Calculated properties

[HSEsol] rhombohedral In7As6Sb in R3m, #160, substitutional mercury impurity at the indium site (site 1 of 7), 14.3% Hg: calculated ε(lowest unoccupied) − ε(highest occupied) = 0.000 eV
[DFT (LDA)] theta-Al2O3(100) surface, 5.7 Å film: nearest-neighbor distance averaged over all atoms = 1.777 angstrom, slab thickness d between the centres of the outermost atoms = 3.869 angstrom, min. internuclear distance = 1.759 angstrom
[mBJ] monoclinic ZnBeGe2As2P2 in C2, #5: hole eff. mass (directional harmonic avg.) = 0.255 m0
[DFT-PBE] Sr2ScNbO6 in P4/mmm: a-axis lattice constant = 4.072 angstrom, cell length c = 8.197 angstrom, calculated density = 4.997 g/cm³, nearest-neighbor distance averaged over all atoms = 2.147 angstrom, mean separation ⟨d⟩ between strontium and its 12 closest neighbors = 2.895 angstrom
[DFT-PBEsol] FeB-type TiSi(001) surface in Pnma, #62, 9.9 Å film: work function = 4.26 eV
[DFT-PBEsol] rhombohedral Sn3CuAu2 in R-3c, #167: softest optical mode frequency at q = 0 (negative if unstable) = 44.81 cm^-1
[DFT-PBEsol] rhombohedral CdMgTe2(11-20) surface in R3m, #160, 4.6 Å film: E_surf = 0.28 J m⁻²
[DFT-PBE] orthorhombic WRhO2S2(010) surface in Cmmm, #65, 16.0 Å film: density of states within about 0.2 eV of the Fermi energy = 0.675 states/eV per atom
[DFT-PBEsol] monoclinic W2As3 in C2/m, #12, neutral tungsten vacancy (8-fold site), 30-atom cell: density of states within about 0.4 eV of the Fermi energy = 0.417 states/eV per atom
[DFT (r2SCAN)] orthorhombic LiSi2N3(110) surface in Cmc21, #36, 13.8 Å film: nearest-neighbor distance averaged over all atoms = 1.745 angstrom, slab thickness d between the centres of the outermost atoms = 12.43 angstrom, min. internuclear distance = 1.632 angstrom
[DFT-PBEsol] chalcopyrite MgSiN2 in I-42d (remark: doubtful: it includes the strain energy of another functional's geometry): formation energy = -1.28 eV atom⁻¹
[DFT-PBE] β-Sn3N4(0001) surface, 8.6 Å film: ionisation energy = 5.72 eV; vs expt.: Sn3N4 (Fd-3m): ionisation energy = 5.9 eV (film)
[DFT-PBEsol] Zr2Hf2Se4Te3S, 2D form: a-axis lattice constant = 7.514 angstrom, b-axis length = 13.03 angstrom, nearest-neighbor distance averaged over all atoms = 2.666 angstrom, out-of-plane distance between the outermost atoms = 3.430 angstrom, mean separation ⟨d⟩ between zirconium and its 6 closest neighbors = 2.748 angstrom
[DFT-PBE] monoclinic Sn2PbCa in P2/m, #10: a-axis lattice constant = 6.825 angstrom, b-axis length = 4.900 angstrom, cell length c = 10.74 angstrom
[DFT-PBEsol] tetragonal GaInSe2 in P4/mmm, #123: a-axis lattice constant = 3.974 angstrom, cell length c = 5.668 angstrom, calculated density = 6.355 g/cm³, nearest-neighbor distance averaged over all atoms = 2.810 angstrom, min. internuclear distance = 2.810 angstrom
[DFT-PBEsol] cubic CoIrV6 in Pm-3, #200, substitutional nickel impurity at the cobalt site, 1 in 4: a-axis lattice constant = 4.670 angstrom, mean distance between the dopant and its 12 nearest neighbours = 2.615 angstrom, relative change in volume per atom = 0.145 %
[DFT (LDA)] monoclinic GaInAs2(010) surface in Cm, #8, 8.4 Å film: calculated lowest direct bandgap = 0.849 eV; vs expt.: bulk Ga0.5In0.5As (alloy, F-43m): band gap = 0.81 eV
[PBE+D3(BJ)] monoclinic BiSbSe2I2 in P21/m, #11, 2D form, 2 layers: cleaving energy = 0.47 J m⁻²
[DFT-PBE] TaNb5S4O4 in Pm: cell volume per atom = 16.9 Å³ per atom
[SevenNet-l3i5+D3(BJ) (machine-learned potential)] trigonal WMoSSe3 in P3m1, #156, neutral sulfur on the tungsten site, 24-atom cell, from the pure elements: formation energy E_f = 4.46 eV
[hybrid DFT (HSE06)] monoclinic NbCuO3 in C2/m, #12: calculated lowest direct bandgap = 2.353 eV; vs expt.: NbCuO3 (Pc): band gap = 1.57 eV (powder, diffuse reflectance)
[DFT-PBE] rhombohedral Al2AsSb(11-20) surface in R3m, #160, 6.3 Å film: ionisation energy = 5.06 eV
[DFT-PBEsol] ScInN2 in P4/mmm, (110) surface, 9.1 Å film: E_surf = 1.04 J m⁻²
[r2SCAN+rVV10] 1T-HfS2, neutral hydrogen interstitial, 27-atom cell (remark: doubtful): total spin magnetic moment of the cell = 0.466 Bohr magnetons, maximum atom-resolved spin moment = 0.039 Bohr magnetons